With rVV10, we obtain for C4H12Br6O4Ta2 (P-1) a volume of 14.6 Å³ per atom. When it is measured, the volume is 14.38 Å³/atom (100 K, diffraction). Calculations on ordered Mg0.2Cd0.4Zn0.4O (#8) with GGA-PBEsol yield a volume of 13.3 Å³ per atom. Calculations on In4GaAs5 (I-4) with GGA-PBEsol yield a volume of 27.0 Å³ per atom. Calculations on LaZn3Al (#107) (-1.6% [110] uniaxial strain) with r2SCAN meta-GGA yield a volume of 19.6 Å³ per atom. With HSE06+D3(BJ), we obtain for ordered Mo0.25W0.75Se1.75Te0.25 (#156) a volume of 19.4 Å³ per atom. With r2SCAN meta-GGA, we obtain for Mg4ZnGa (#123) (+3% [100] uniaxial strain) a volume of 19.7 Å³ per atom. With PET-OMat-S (machine-learned potential), we obtain for Ge4Si3C (#160) (+1.5% equibiaxial strain in (11-20)) a volume of 19.9 Å³ per atom. With r2SCAN meta-GGA, we obtain for WFeB2 (#62) (+1% [001] uniaxial strain) a volume of 9.2 Å³ per atom. With SevenNet-0+D3(BJ) (machine-learned potential), we obtain for CO2 (#62) a volume of 13.8 Å³ per atom. As measured, CO2 (Pa-3) has a volume of 14.82 Å³/atom (150 K, diffraction). With GGA-PBEsol, we obtain for PdIn5 (#123) (-1.5% [110] uniaxial strain) a volume of 24.6 Å³ per atom. With r2SCAN meta-GGA, we obtain for Nb3W4Mo (#139) (pressurized to 2.5 GPa) a volume of 16.4 Å³ per atom. Calculations on Ge2TeSe6 (#12) (-0.8% equibiaxial strain in (010)) with r2SCAN+rVV10 yield a volume of 24.3 Å³ per atom.